Calculated properties

C22H18CuEr2N2O18 (P-1) by r2SCAN+rVV10 → electrons per atom (filled shells, N 2p) 3.4, band centre from the valence band top (filled shells, N 2p) -5.16 eV, electrons per atom (filled shells, H 1s) 0.6, band centre from the valence band top (filled shells, H 1s) -5.81 eV, electrons per atom (filled shells, Er 5d) 1.1, band centre from the valence band top (filled shells, Er 5d) -4.69 eV
Mn3PtS8 (R-3m) by r2SCAN+rVV10 shifted to the HSE06 gap → refractive index at long wavelengths 3.66, electronic permittivity 13.4, refractive index at 589 nm 3.74, birefringence at long wavelengths 0.853, birefringence at 589 nm 1.021, onset of direct absorption at 1 per μm 1.37 eV
ScNiIrZn (Pmmm) by r2SCAN → field gradient Vzz (Sc) 2.69 ×10²¹ V/m², field gradient's asymmetry (Sc) 0.18, quadrupole coupling size (Sc) 14.3 MHz, highest NQR line (Sc) 3.06 MHz, field gradient Vzz (Ni) 2.91 ×10²¹ V/m², field gradient's asymmetry (Ni) 0.51
RaAl(BO3)F2 (P63/m) by r2SCAN → calculated band gap 6.67 eV
KLiPbS2 (C2/m) by r2SCAN+rVV10 → energy above hull 41 meV/atom, cohesive energy 3.47 eV/atom, density 4.05 g/cm³, formation energy with spin-orbit coupling -1.072 eV/atom
CoCrRuO6 (P42nm) by r2SCAN+U → site moments (Co) 0.03 μB, site moments (Cr) 1.94 μB, site moments (Ru) 0.48 μB
Fe(H2PO4)3 (R-3c) by r2SCAN+U → mean Bader charge (Fe) 2.08 e, mean Bader charge (H) 0.64 e, mean Bader charge (P) 3.89 e, mean Bader charge (O) -1.46 e
LaMgAg (P-62m) by r2SCAN → states at the Fermi level 1.04 per eV per atom
vulcanite copper(II) telluride by r2SCAN+rVV10 → interband ε2 (3 eV) 5.2, interband ε2 (5 eV) 9.5
LaAuTe2 (Pbcm) by r2SCAN+rVV10 → mean Bader basin volume (La) 22.8 Å³, mean Bader basin volume (Au) 25.9 Å³, mean Bader basin volume (Te) 34.0 Å³
Cu2MgO4 (I41/a) by r2SCAN → quadrupole coupling size (Mg) 4.18 MHz, highest NQR line (Mg) 1.25 MHz, field gradient Vzz (O) -11.8 ×10²¹ V/m², field gradient's asymmetry (O) 0.60, quadrupole coupling size (O) 7.31 MHz, highest NQR line (O) 2.07 MHz
ordered Ba0.8Sr0.2H2 (R-3m) by r2SCAN → distance to the next valence band 0.38 eV
Sr2MgReO6 (C2/m) by HSE06 → sizes of the largest moments within atomic spheres (Re) 0.45 μB
C4H7NO5 (P212121) by r2SCAN+rVV10 → volume 8.0 Å³/atom; vs measured: volume = 8.44 Å³/atom (293 K, diffraction)
IrPd3Al4 (P4/mmm) by r2SCAN → interband ε2 (0.5 eV) 56, interband ε2 (0.75 eV) 26, interband ε2 (1 eV) 15, interband ε2 (1.25 eV) 12, interband ε2 (1.5 eV) 8.2, interband ε2 (2 eV) 5.9
LiAgNpBr6 (P-31c) by r2SCAN+rVV10 → electron density of states mass 10 m_e, effective density of conduction states at 300 K 8.5e+20 per cm³, distance to the next conduction band of its spin 0.00 eV, distance to the conduction bottom of the other spin 0.66 eV, hole mass 6.1 m_e, hole density of states mass 7.5 m_e